## ScV₂Ga₄ (space group I4/mmm, no. 139), neutral antisite vanadium on the scandium sublattice, 28-atom supercell
PBEsol+DMFT results
long-time d-shell moment in the paramagnet (maximum over sites): 1.473 μ_B
maximum equal-time d-shell moment: 2.456 μ_B

## LaHf₂Ir₂ (space group I4/mmm, no. 139)
vdW-DF results
DOS near E_F (about ±0.2 eV): 0.834 states/eV per atom

## Y4AsSe3 (space group Pm-3m), Te substituting for Se, 1 in 12
DFT-HSE06 results
substitution energy E_sub: 1.2 eV

## rock-salt InSe, (001) surface plane, thickness t = 14.5 Å
DFT (LDA) results
WF: 4.5 eV
experiment: InSe (R3m): work function 4.5 eV ((001) face, XPS secondary-electron cutoff)

## Ca₂MgAg₃ (space group P-3m1, no. 164)
vdW-DF2 results
DOS near E_F (about ±0.4 eV): 0.530 states/eV per atom

## Cu₃BiS₄ (space group Pmn2₁, no. 31), (110) surface plane, thickness t = 9.9 Å
BEEF-vdW results
WF: 5.2 eV

## AuCd-type MoPt, (110) surface plane, thickness t = 7.0 Å
DFT-HSE06 results
DOS near E_F (about ±0.2 eV): 0.706 states/eV per atom

## Nb₅Mn₄Ru (space group P4/mmm, no. 123), (110) surface plane, thickness t = 6.5 Å
DFT-PBEsol results
specific surface energy: 2.8 J/m2

## ZnS (space group P3m1, no. 156), germanium dopant on a zinc site (site 1 of 8), 1 in every 24 substituted
HISS results
theoretical largest energy gap near the Fermi level: 2.633 eV
theoretical gap between the highest occupied and lowest unoccupied levels: 2.633 eV
experiment: undoped ZnS (zinc blende, F-43m): band gap 3.68 eV (direct, bulk)

## SrHN (space group I4mm, no. 107), (110) surface plane, thickness t = 15.9 Å
DFT-r2SCAN results
E_vac − E_VBM: 2.4 eV

## ScZr3Zn8 (space group P3m1), neutral Zn-on-Zr antisite (next to 3 Sc, 12 Zn and 1 Zr), 36-atom cell
DFT (LDA) results
DOS near E_F (about ±0.4 eV): 0.816 states/eV per atom

## SiO₂ (space group P6₃22, no. 182), hydrogen dopant on an oxygen site (site 1 of 2), 1 in every 24 substituted
SevenNet-l3i5 (machine-learned potential) results
substitution energy E_sub: 5.5 eV

## Cr5Al8 (space group R3m), Mn substituting for Cr (next to 3 Al and 9 Cr), 1 in 10
PBEsol+DMFT results
long-time d-shell moment in the paramagnet (maximum over sites): 0.968 μ_B
maximum equal-time d-shell moment: 2.220 μ_B

## Y₂IrNi₃As₄ (space group P-4m2, no. 115), silicon dopant on an arsenic site (site 1 of 3), 1 in every 16 substituted
PET-OMat-S (machine-learned potential) results
substitution energy E_sub: -0.2 eV

## ScCoPdAl (space group F-43m, no. 216)
DFT-PBEsol results
lowest optical-branch frequency at the BZ center (negative for an imaginary mode): 153.7 cm⁻¹

## Pt₅Cu₆Zn (space group Immm, no. 71)
DFT-PBEsol results
theoretical bandgap: 0.0 eV

## Ir₃PtAl₄ (space group P4/mmm, no. 123), neutral vacant aluminum site (13-fold site), 32-atom supercell, referenced to the pure elements
BEEF-vdW results
E_form: 2.2 eV

## CaMg₂La (space group Fm-3m, no. 225), titanium dopant on a calcium site, 1 in every 8 substituted
BEEF-vdW results
DOS near E_F (about ±0.4 eV): 0.966 states/eV per atom
spin polarization ratio near the Fermi energy: 1.19 %
total magnetic moment per cell: 2.07 μ_B
maximum spin magnetic moment on a single atom: 1.372 μ_B

## Mo₃Cr (space group P4/mmm, no. 123), tungsten dopant on a molybdenum site (14-fold site), 1 in every 24 substituted
OFR2 results
DOS near E_F (about ±0.4 eV): 0.705 states/eV per atom

## Mg₄PdZn₂, (0001) slab, ca. 7 Å thick, in the ordered crystal's own setting
DFT (LDA) results
DOS near E_F (about ±0.2 eV): 0.433 states/eV per atom

## alpha-WO₃ (space group P4/nmm, no. 129), iridium dopant on a tungsten site, 1 in every 8 substituted
DFT-PBEsol results
remark: doubtful
substitution energy E_sub: 7.2 eV

## Ni₈ZnSi₂ (space group Immm, no. 71), (010) surface plane, thickness t = 9.3 Å
DFT-HSE06 results
WF: 4.8 eV

## Sr₂Cu₄AsSb₃ (space group P-4m2, no. 115)
v2-sregTM results
DOS near E_F (about ±0.4 eV): 0.304 states/eV per atom

## MnFe4Al3 (space group P4/mmm)
DFT-r2SCAN results
remark: doubtful: it relaxed to a cell whose proportions differ from the given one's by over 8%
volume: 13 Å³/atom